Computed values

Sr₂SnSiGe [Pm]; PBEsol+D3; formation energy: -0.58 eV/atom
Hf₄RhCd [P4/mmm]; rev-vdW-DF2; volume: 20.3 Å³/atom
Sc2AgGa3 [P3m1], on the lattice of Sc2CuGa3; DFT-PBEsol (remark: without LO-TO splitting); highest zone-center phonon frequency: 269 cm-1
HfZrCSi [Pmn2₁]; hybrid DFT (HSE06) (remark: doubtful: it includes the strain energy of another functional's geometry); formation energy: -0.51 eV/atom
BeZnS₂ [P4̄m2]; rSCAN; mean electron effective mass: 0.41 m_e
YNi2B2 [C2/c]; DFT (LDA); density of states within about 0.2 eV of the Fermi level: 0.461 states/eV per atom
PdNiIn₂ [Fm3̄m]; DFT (r2SCAN); lattice constant a: 6.408 Å; density: 9.965 g/cm³; mean distance to the nearest neighbour: 2.775 Å
Sc₂RhZn [P4/mmm]; hybrid DFT (HSE06); calculated band gap: 0.00 eV
RbSr₂TaO₅ [Immm]; SevenNet-l3i5 (machine-learned potential); formation energy: -2.74 eV/atom
ZrZnCu₄ [F4̄3m], using the ZrAuCu₄ cell parameters; hybrid DFT (HSE06); density of states within about 0.2 eV of the Fermi level: 0.188 states/eV per atom
Au₃TaSSe₃ [R3m]; DFT-PBEsol (remark: without LO-TO splitting); highest zone-center phonon frequency: 362 cm-1
BaNiSO [Cmcm]; AM05 (remark: doubtful: it includes the strain energy of another functional's geometry); formation energy: -1.56 eV/atom
Y₃Au₃Ag₃Al₂Ga [Imm2]; HISS; volume: 19.6 Å³/atom
CaMg2BiAs [P3m1]; HSE12s; calculated smallest direct gap: 1.160 eV
Be₂SSe [P4̄m2]; DFT (r2SCAN); lowest optical phonon at the zone centre (negative if imaginary): 192.6 cm⁻¹; mean lattice thermal conductivity at 300 K: 78.25 W/(m K); lattice thermal conductivity across the c axis at 300 K: 85.44 W/(m K); lattice thermal conductivity along the c axis at 300 K: 63.87 W/(m K); mean lattice thermal conductivity at 300 K with a single isotope of each element: 99.50 W/(m K)
barium monoxide (BaO) [P4₂/mnm]; hybrid DFT (HSE06); calculated band gap: 2.81 eV; vs experimental value: BaO (Fm-3m): band gap = 4.2 eV (single crystal)
ZrTiPd [Cmcm]; hybrid DFT (HSE06); formation energy: -0.50 eV/atom
Sr₂MgCdAl₈ [Immm]; SevenNet-l3i5 (machine-learned potential); transverse speed of sound in a polycrystal: 2.413 km/s; elastic Debye temperature: 284.7 K
gallium(II) selenide (GaSe) [C2/m]; rVV10 (remark: doubtful: it relaxed to a cell whose proportions differ from the given one's by over 8%); volume: 25.8 Å³/atom; vs experimental value: GaSe (P63/mmc): volume = 24.24 Å³/atom (diffraction)
La₃YSb₄ [Cmmm]; DFT-PBEsol; elastic Debye temperature: 232.4 K
Si3C2Ge [Imm2]; DFT-PBEsol; formation energy: 0.09 eV/atom
ullmannite-type IrBiTe; TASK; calculated smallest direct gap: 1.151 eV
In₃As₂ [R3̄m]; DFT-PBEsol; density of states within about 0.2 eV of the Fermi level: 0.351 states/eV per atom
half-Heusler TaFeSb; DFT-PBEsol; formation energy: -0.36 eV/atom